[HSE06@PBE] AlYN2 (P3m1, no. 156): calculated smallest direct gap = 3.296 eV
[HSE06@PBE] Al2BN3 (P63mc), at 4 GPa: calculated smallest direct gap = 6.187 eV
[HSE06] Ti2N2ClBr (Pmm2, no. 25): calculated smallest direct gap = 1.538 eV
[PBEsol] gamma-Ge3N4 (Fd-3m, no. 227), uniaxial strain ε = +1.5% along [001]: calculated smallest direct gap = 1.983 eV
[HSE06@PBE] Ta2O5 (I4/mmm, no. 139), at a pressure of 10 GPa: calculated smallest direct gap = 3.680 eV; vs measured: Ta2O5 (Amm2) at ambient pressure: band gap = 4.0 eV (powder, diffuse reflectance)
[PBE+D3(BJ)] Li7AuO4 (R-3m, no. 166), at a pressure of 16 GPa: calculated smallest direct gap = 3.224 eV
[TPSS] CuBO2 (P2_1/c, no. 14): calculated smallest direct gap = 1.755 eV
[PBEsol] Zr3SrBa2O9 (Cmmm, no. 65): calculated smallest direct gap = 3.395 eV